Computed values

Formula	Symmetry	Case	Method	Result	lab value
LiCoAlF6	No. 102	double counting: following, kelvin: 600	PBEsol+DMFT at 600 K	mean lasting moment of the Co atoms by DMFT 2.9 μB	-
InSb	-	-	DFT (r2SCAN)	bulk modulus 43 GPa	bulk modulus = 46.6 GPa (300 K, from measured elastic constants)